{"compound": "LaFI2", "system": "two-dimensional structure", "method": "LDA (VWN)", "theoretical bandgap [eV]": 2.58}
{"compound": "Fe2CoNi4W", "space_group": "P4/mmm, No. 123", "system": "superlattice with a 1 + 1 repeat", "method": "hybrid DFT (HSE06)", "remark": "doubtful", "formation enthalpy [eV/atom]": 0.00}
{"compound": "Pd6SeS", "space_group": "Amm2", "system": "1 + 1 superlattice", "method": "DFT (r2SCAN)", "Se–neighbour distance averaged over the 6 closest atoms [Å]": 2.427}
{"compound": "LiHg2InSe2S2", "space_group": "C2", "system": "1 + 1 superlattice", "method": "DFT (r2SCAN)", "Se–neighbour distance averaged over the 4 closest atoms [Å]": 2.613, "S–neighbour distance averaged over the 4 closest atoms [Å]": 2.524}
{"compound": "Hf2Zr2C", "space_group": "P4/mmm, No. 123", "system": "superlattice with a 1 + 1 repeat", "method": "HSE03", "theoretical bandgap [eV]": 0.00}
{"compound": "ZrRu2Ge2", "space_group": "I4/mmm, No. 139", "method": "DFT (PBEsol)", "density of states within about 0.4 eV of the Fermi energy [states/eV per atom]": 0.512, "polycrystalline shear modulus in the Voigt-Reuss-Hill approximation [GPa]": 57.25, "Hill-averaged Young's modulus [GPa]": 155.6, "C11 [GPa]": 242.4, "C12 [GPa]": 146.5, "C13 [GPa]": 149.1}
{"compound": "IrSnPb", "space_group": "P4/mmm, No. 123", "system": "superlattice with a 2 + 2 repeat", "method": "DFT (r2SCAN)", "ρ_calc [g/cm^3]": 12.47, "nearest-neighbor distance averaged over all atoms [Å]": 2.787, "cell length a [Å]": 4.603, "cell parameter along the c axis [Å]": 13.03, "Sn–neighbour distance averaged over the 4 closest atoms [Å]": 2.751, "Pb–neighbour distance averaged over the 4 closest atoms [Å]": 2.892}
{"compound": "LuBiO4", "space_group": "C2/c, No. 15", "method": "SevenNet-l3i5 (machine-learned potential)", "bulk modulus B [GPa]": 114}
{"compound": "MnVFeSi", "space_group": "I-4m2, No. 119", "system": "superlattice with a 3 + 3 repeat", "method": "SevenNet-0 (machine-learned potential)", "polycrystalline shear modulus in the Voigt-Reuss-Hill approximation [GPa]": 27.18, "Hill-averaged Young's modulus [GPa]": 77.69, "ν_VRH": 0.429, "longitudinal wave speed c_L in a polycrystal [km s⁻¹]": 5.614, "v_t (polycrystal) [km s⁻¹]": 1.974, "Debye temperature (elastic) [K]": 297.7}
{"compound": "SrPdAu4", "space_group": "P-6m2", "method": "PET-MAD-S 1.6 (machine-learned potential)", "bulk modulus B [GPa]": 101}
{"compound": "ZrNbMo2Ge2", "space_group": "Pmn21, No. 31", "method": "PET-MAD-S 1.6 (machine-learned potential)", "bulk modulus B [GPa]": 164}
{"compound": "MgHfZrPd", "space_group": "P4mm, No. 99", "method": "PET-MAD-S 1.6 (machine-learned potential)", "formation enthalpy [eV/atom]": -0.39}
{"compound": "rhombohedral Ni3C", "method": "DFT (r2SCAN)", "formation enthalpy [eV/atom]": 0.04, "expt.": "Ni3C (hexagonal, R-3c): formation enthalpy 36 kJ/mol, or 0.0933 eV/atom (298 K)"}
{"compound": "ZnCd5SeSTe4", "space_group": "P3m1, No. 156", "system": "superlattice with a 2 + 2 repeat", "method": "DFT (PBEsol)", "remark": "doubtful: the gap is so narrow that the bands may be inverted", "electron effective mass m* [m_e]": 0.05}
{"compound": "Ba4GeP", "space_group": "P4/mmm, No. 123", "method": "hybrid DFT (HSE06)", "formation enthalpy [eV/atom]": -0.74}
{"compound": "PuGa2", "space_group": "P6/mmm, No. 191", "method": "r2SCAN-L", "remark": "doubtful: it includes the strain energy of another functional's geometry", "formation enthalpy [eV/atom]": -0.55, "expt.": "formation enthalpy -189.9 kJ/mol, or -0.6562 eV/atom (solution calorimetry)"}
{"compound": "Rb2LaReN4", "space_group": "I-4, No. 82", "method": "hybrid DFT (HSE06)", "theoretical bandgap [eV]": 2.92}
{"compound": "MgZnS2", "space_group": "P3m1, No. 156", "system": "superlattice with a 2 + 2 repeat", "method": "mTASK", "hole effective mass (harmonic mean over directions) [m_e]": 0.676}
{"compound": "LaTaO4", "space_group": "P2/c, No. 13", "method": "DFT (PBEsol)", "La–neighbour distance averaged over the 8 closest atoms [Å]": 2.490}
{"compound": "Zr3Ti3Sn2", "space_group": "P-6m2, No. 187", "system": "superlattice with a 1 + 1 repeat", "method": "DFT (r2SCAN)", "cell volume per atom [Å³/atom]": 20.2}
{"compound": "Zr2Sn2S5Se2Te", "space_group": "P3m1, No. 156", "system": "superlattice with a 2 + 2 repeat", "method": "rev-vdW-DF2", "theoretical bandgap [eV]": 0.00}
{"compound": "BaPdRuSi2", "space_group": "I-4m2, No. 119", "method": "PET-OMAD-S (machine-learned potential)", "cell volume per atom [Å³/atom]": 20.0}
{"compound": "SnSb", "space_group": "Pmma, No. 51", "system": "superlattice with a 3 + 3 repeat", "method": "OFR2", "remark": "doubtful", "density of states within about 0.4 eV of the Fermi energy [states/eV per atom]": 0.475}
{"compound": "TaCo2", "space_group": "Cmmm", "method": "DFT (PBEsol)", "density of states within about 0.4 eV of the Fermi energy [states/eV per atom]": 0.647}